InS in P41212, tetragonal
functional: MACE-MPA-0 (machine-learned potential)
volume: 33.4 Å³ per atom
experiment: InS (Pnnm): volume 23.29 Å³/atom (diffraction)

VCrIr6 in P4/mmm
functional: PBEsol+SOC
net magnetic moment μ: 0.17 μB/atom